Computed values

* ZnF₂ (zinc difluoride) [P3̄m1]: hybrid DFT (HSE06) calculated least direct gap 6.65 eV [observed: ZnF2 (P42/mnm): band gap = 7.0 eV]
* Ge: the Ge(001) surface with 3 P and 3 H added, structure 03e4b9: PBEsol energy from the start 0.23 eV
* CsAs4O6F [P6/mmm]: hybrid DFT (HSE06) calculated least direct gap 4.91 eV
* CuGa [C2/m]: DFT (r2SCAN) density 7.96 g/cm³, energy above competing phases 5 meV/atom, cohesive energy 3.47 eV/atom, states at Fermi level 0.23 per eV per atom
* ThCu₂Ge₂ [I4/mmm]: DFT (r2SCAN) volume 17.5 Å³ per atom
* KMn₂O₄ [C2/m]: r²SCAN+U net moment 1.00 μB per atom
* ThIr₂B₂ [Fddd]: DFT (r2SCAN) energy of formation -0.81 eV per atom
* PaAs₂ [P4/nmm]: DFT (PBE) energy of formation -0.94 eV per atom
* Hg in 1000 nm of Ga19In17N36, doped to 3e16 cm⁻³: HSE06 with charge correction, band edges from PBE+U corrected to HSE06 level above the valence edge 0.7621 eV
* Rb₂Ge₂O₃ [I2₁3]: DFT (r2SCAN) density 4.25 g/cm³, energy above competing phases 52 meV/atom, cohesive energy 4.11 eV/atom
* ThSi₂N₂ [P3̄m1], (101̄0) surface plane: DFT (r2SCAN) surface energy 1.29 J/m²
* rammelsbergite (NiAs2) [Pnnm]: DFT (r2SCAN) volume 16.3 Å³ per atom [observed: volume = 16.29 Å³/atom (diffraction)]